In experiments on Cu2O (Pn-3m), the band gap is 2.17 eV (cuprite). Calculations on cuprite (copper(I) oxide) with DFT (PBEsol) yield a calculated band gap of 0.6 eV. With DFT (r2SCAN), we obtain for Na2Pd3Se4 [Fddd] a calculated band gap of 0.6 eV. In experiments on CdSnAs2 (chalcopyrite, I-42d), the band gap is 0.26 eV (298 K). With revTPSS, we obtain for CdSnAs2 [P-4m2] a calculated band gap of 0.0 eV. In experiments on InGaP2 (R3m), the band gap is 1.85 eV (CuPt-ordered, 298 K, ordered alloy, smallest gap observed). With DFT (PBEsol), we obtain for CuPt-ordered InGaP2 [R3m] a calculated band gap of 0.7 eV. Calculations on Ge2SnSiO8 [Pmmm] with LAK yield a calculated band gap of 2.8 eV. Calculations on a sheet of GeSSe (-0.8% biaxial strain in its plane) with DFT (r2SCAN) yield a calculated band gap of 0.4 eV. Calculations on InGaAl2O6 [R3] (R3 configuration, 62% heteroatomic pairs) with PBE0@PBE yield a calculated band gap of 5.6 eV. As measured, GaS (P63/mmc) has a band gap of 2.5 eV. With r2SCANh, we obtain for beta-gallium(II) sulfide a calculated band gap of 2.4 eV. With DFT (PBE), we obtain for MnFe2Pt [Pmm2] ((100) plane strained biaxially by +3%, remaining dimensions unchanged) a calculated band gap of 0.0 eV. With DFT (PBEsol), we obtain for Al4PAs3 [Pmm2] (+3% biaxial strain in the (001) plane, other dimensions held) a calculated band gap of 1.3 eV. Calculations on Sr3AlNbO7 [I4mm] with rSCAN yield a calculated band gap of 0.4 eV. Calculations on MnAs2O6 [P-31m] (-2.4% uniaxial strain along [11-20]) with r2SCAN+rVV10 yield a calculated band gap of 1.2 eV. With DFT (PBEsol), we obtain for La3Zn [Pm-3m] a calculated band gap of 0.0 eV. Measurements on unstrained AgInO2 (α, delafossite, R-3m) find a band gap of 1.9 eV. Calculations on delafossite silver indium oxide (+1% equibiaxial strain in (0001)) with LAK yield a calculated band gap of 1.0 eV. Calculations on InAlGa2N3P [Pm] (-1% equibiaxial strain in (001)) with HSEsol yield a calculated band gap of 0.5 eV. Calculations on Au4CoIn2Sn [Pmm2] (on the lattice of Au4AgIn2Sn) with DFT (PBEsol) yield a calculated band gap of 0.0 eV. With hybrid DFT (HSE06), we obtain for SnNb2S6 [P-3m1] a calculated band gap of 0.0 eV. Calculations on Pb3SSeTe [P3m1] with DFT (r2SCAN) yield a calculated band gap of 0.8 eV. Measurements on CdIn2Se4 (P-42m) find a band gap of 1.55 eV (photocurrent spectral response in a photoelectrochemical cell). With HSE06@PBE, we obtain for cadmium indium selenide (CdIn2Se4) [I-42m] a calculated band gap of 1.5 eV. As measured, Mo0.5Ru0.5 (alloy) has a band gap of 0 eV (a metal, no gap). Calculations on MoRu [Amm2] with DFT (PBEsol) yield a calculated band gap of 0.0 eV. With hybrid DFT (HSE06), we obtain for Pb3ZrTi2O9 [Pm] (uniaxial strain ε = -1% along [010]) a calculated band gap of 3.3 eV. Calculations on B2 TiPd [Pm-3m] with WC yield a calculated band gap of 0.0 eV. With GLLB-SC, we obtain for Sn2Ge2Se3Te [Pm] (+1.6% uniaxial strain along [010]) a calculated band gap of 0.8 eV. With HSE06@PBE, we obtain for Zn4S2SeTe [Pmm2] (-1% equibiaxial strain in (010)) a calculated band gap of 2.1 eV.